{"formula": "tetragonal ordered AlSb0.5As0.5", "sg": "P4/mmm", "case": "+2.4% axial strain along [110] at fixed cross-section", "xc": "PBEsol", "remark": "without LO-TO splitting", "highest zone-center phonon frequency [cm-1]": 277}
{"formula": "trigonal K3ClBr2", "sg": "P-3m1", "case": "at p = 2 GPa", "xc": "r2SCAN", "remark": "without LO-TO splitting", "highest zone-center phonon frequency [cm-1]": 190}
{"formula": "trigonal Mg5CaSb4", "sg": "P-3m1", "xc": "r2SCAN", "remark": "without LO-TO splitting", "highest zone-center phonon frequency [cm-1]": 255}
{"formula": "monoclinic ordered In0.5Al0.5S", "sg": "C2/c", "xc": "PET-MAD-S 1.6 (machine-learned potential)", "remark": "without LO-TO splitting", "highest zone-center phonon frequency [cm-1]": 508}
{"formula": "tetragonal Cu2AgSbS4", "sg": "I-42m", "xc": "PBEsol", "remark": "without LO-TO splitting", "highest zone-center phonon frequency [cm-1]": 316}
{"formula": "rhombohedral In3YO6", "sg": "R3", "xc": "PBEsol", "remark": "without LO-TO splitting", "highest zone-center phonon frequency [cm-1]": 584}
{"formula": "tetragonal AuTa", "sg": "P4/nmm", "case": "ε_[100] = +1.2%, uniaxial", "xc": "PBEsol", "remark": "without LO-TO splitting", "highest zone-center phonon frequency [cm-1]": 183}
{"formula": "tetragonal Y8Si5C", "sg": "I-4", "xc": "PBEsol", "remark": "without LO-TO splitting", "highest zone-center phonon frequency [cm-1]": 355}
{"formula": "tetragonal Ni3Co", "sg": "I4/mmm", "xc": "HSE06", "remark": "doubtful: the cell isn't fully relaxed; without LO-TO splitting", "highest zone-center phonon frequency [cm-1]": 403}
{"formula": "tetragonal HfSiO4", "sg": "I41/amd", "case": "ε_[001] = +1%, uniaxial", "xc": "HSE06", "remark": "without LO-TO splitting", "highest zone-center phonon frequency [cm-1]": 1020, "measured": "unstrained HfSiO4 (I41/amd): highest zone-centre phonon 1018 cm⁻¹ (Raman spectroscopy)"}
{"formula": "YCoF6", "sg": "R-3", "case": "on the lattice of InCoF6", "xc": "r2SCAN", "remark": "doubtful: the run may have ended in a false, metastable or unconverged electronic or spin state; without LO-TO splitting", "highest zone-center phonon frequency [cm-1]": 597}
{"formula": "cubic AlCoPtTi", "sg": "F-43m", "xc": "PBEsol", "remark": "not the ground state; without LO-TO splitting", "highest zone-center phonon frequency [cm-1]": 307}
{"formula": "monoclinic HfO2", "sg": "P21/c", "case": "+2% biaxial strain in the (010) plane", "xc": "PBEsol", "remark": "without LO-TO splitting", "highest zone-center phonon frequency [cm-1]": 759, "measured": "unstrained HfO2 (P21/c): highest zone-centre phonon 773 cm⁻¹ (Raman scattering)"}
{"formula": "CsK2Br3", "sg": "P-3m1", "xc": "SevenNet-l3i5 (machine-learned potential)", "remark": "without LO-TO splitting", "highest zone-center phonon frequency [cm-1]": 121}
{"formula": "PdSb2", "sg": "Fm-3m", "xc": "PBEsol", "remark": "without LO-TO splitting", "highest zone-center phonon frequency [cm-1]": 124}
{"formula": "MgIn2Se4", "sg": "I-42m", "case": "+1.6% biaxial strain in the (110) plane, other dimensions held", "xc": "PET-MAD-S 1.6 (machine-learned potential)", "remark": "without LO-TO splitting", "highest zone-center phonon frequency [cm-1]": 276}